| compound | space group | system | method | remark | result | measured |
|---|---|---|---|---|---|---|
| V3W2 | C2/m | - | PET-OMat-S (machine-learned potential) | - | volume per atom 14.5 A^3/atom | - |
| Co₂Cu₄AgNi | Pmm2 | - | MACE-MPA-0 (machine-learned potential) | - | formation enthalpy 0.17 eV per atom | - |
| CrRh₃ | Pm-3m | - | WC | - | magnetization M 0.30 μ_B/atom | - |
| Y₃Li₄Ge₄ | Immm | - | MACE-MPA-0 (machine-learned potential) | - | formation enthalpy -0.69 eV per atom | - |
| Sn₃Si₅C₈ | P3m1 | 1.5 GPa | rSCAN | - | electronic DOS in a window of about ±0.4 eV centered on the Fermi energy 0.170 states/eV per atom | - |
| In6WO12 | R-3 | -1.5% biaxial strain in the (11-20) plane | DFT (PBEsol) | - | calculated lowest direct bandgap 2.163 eV | - |
| C2N2S3 | Pnma | - | HSE06+D3 | - | a 9.872 Å; unit cell dimension b 12.90 Å; cell length c 4.499 Å; ρ_calc 1.718 g/cm3; mean nearest-neighbor separation 1.435 Å; minimum first-shell coordination distance d_min of S 1.678 Å | a = 10.14, b = 12.82, c = 4.35 Å (diffraction, on the paper's own axes) |
| CuVF6 | R-3 | - | CHGNet 0.3.0 (machine-learned potential) | without LO-TO splitting | highest Γ-point phonon frequency 548 cm^-1 | - |
| Zn₂PbSe₄ | I-42m | - | SevenNet-0 (machine-learned potential) | - | modulus of rigidity (Hill average) 10.22 GPa; polycrystalline Young's modulus (Hill) 27.87 GPa; elastic stiffness c11 41.72 GPa; elastic stiffness c12 27.90 GPa; elastic stiffness c13 30.72 GPa; elastic stiffness c33 44.51 GPa | - |
| Pb₆Se₅Te | P-3m1 | - | rMS-RPBEl | doubtful: it includes the strain energy of another functional's geometry | formation enthalpy -0.45 eV per atom | - |
| Sc₃CoAg₂ | P4/mmm | - | WC | - | calculated VBM–CBM gap 0.00 eV | - |
| Sc₂InGaO₆ | R3 | - | DFT (PBEsol) | - | modulus of rigidity (Hill average) 73.66 GPa; polycrystalline Young's modulus (Hill) 195.2 GPa; elastic stiffness c11 309.2 GPa; elastic stiffness c12 162.1 GPa; elastic stiffness c13 123.2 GPa | - |
| Sn3Ge7Pb2 | Cm | - | PET-OMAD-S (machine-learned potential) | - | bulk modulus K 47 GPa | - |
| PtS2F2 | C2/m | - | rev-vdW-DF2 | - | volume per atom 19.3 A^3/atom | - |
| C12H8N2Se4 | P-1 | - | r2SCAN+D3(BJ)-ATM | - | volume per atom 12.5 A^3/atom | - |
| MgMn₂SSe₂ | Imm2 | - | DFT (PBEsol) | not the ground state | Debye temperature from elastic constants 225.1 K; hole effective mass (harmonic mean over directions) 0.309 m_0 | - |
| PrVOSe₂ | C2/m | -1.5% (001) biaxial strain, out-of-plane dimension fixed | HSE06 hybrid DFT | - | largest local spin magnetic moment μ_spin 1.913 μ_B | - |
| Y2W | I4/mmm | - | TM | - | electronic DOS in a window of about ±0.2 eV centered on the Fermi energy 1.478 states/eV per atom; mean Fermi speed 3.311 10⁵ m/s | - |
| Sr₄GeSeBr₂ | P2/m | - | TASK | doubtful | hole effective mass (harmonic mean over directions) 0.674 m_0 | - |
| Fe₅InAl₄ | P4/mmm | - | SevenNet-l3i5 (machine-learned potential) | without LO-TO splitting | highest Γ-point phonon frequency 338 cm^-1 | - |
| V₃Si₅C₈ | P3m1 | - | PET-OMat-S (machine-learned potential) | without LO-TO splitting | highest Γ-point phonon frequency 821 cm^-1 | - |
| Hf2SnSSe5 | P3m1 | +1% biaxial strain in the (0001) plane | r2SCAN+D3(BJ) | - | hole effective mass (harmonic mean over directions) 0.323 m_0; energy relative to the unstrained structure 2.213 meV atom⁻¹; avg. in-plane stress (+ = tension) 1.471 GPa | - |
| BiAs₃Se₆ | P2₁/m | (001) in-plane biaxial strain of +1.5% | PET-MAD-S 1.6 (machine-learned potential) | - | volume per atom 27.6 A^3/atom | - |
| TiTa₂RhAl₈ | Pmm2 | - | r2SCAN meta-GGA | - | calculated VBM–CBM gap 0.00 eV | - |
| BaRhSbO₆ | P-31c | - | MS0 | doubtful: it includes the strain energy of another functional's geometry | formation enthalpy -1.71 eV per atom | - |
| TiMo₄ | C2/m | (010) in-plane biaxial strain of +1% | r2SCAN meta-GGA | - | maximum first-shell Ti–neighbour separation r_max 2.804 Å; strain perpendicular to the (010) plane -0.960 % | - |
| Hg₂Zn₃Te₅ | R3m | - | HSE06 hybrid DFT | - | a 4.461 Å; cell length c 54.76 Å; ρ_calc 6.519 g/cm3; mean nearest-neighbor separation 2.696 Å | - |
| BaPbHgO₂Cl₂ | Cm | cell parameters taken from BaPbHgO₂Br₂ | r2SCAN meta-GGA | - | mean nearest-neighbor separation 2.493 Å; average first-shell bond length around the Cl site 3.691 Å | - |
| Be2SnSiP4 | I-4 | - | r2SCAN meta-GGA | - | conduction-band effective mass 0.33 m_0 | - |
| cubic double perovskite Sr₂AlNbO₆ | - | (111) in-plane biaxial strain of +2.25% | r2SCAN+rVV10 | - | energy relative to the unstrained structure 14.44 meV atom⁻¹; avg. in-plane stress (+ = tension) 8.502 GPa | - |
| SrCrFeP₂ | I-4m2 | - | HSE06 hybrid DFT | doubtful | elastic stiffness c44 32.04 GPa; VRH Poisson's ratio 0.149; aggregate compressional wave velocity V_P 4.609 km/s; polycrystalline transverse sound velocity 2.959 km/s; Debye temperature from elastic constants 368.1 K | - |
| Zn₂In₂N₂SO | Pm | - | DFT-LDA | doubtful: it includes the strain energy of another functional's geometry | formation enthalpy -0.62 eV per atom | - |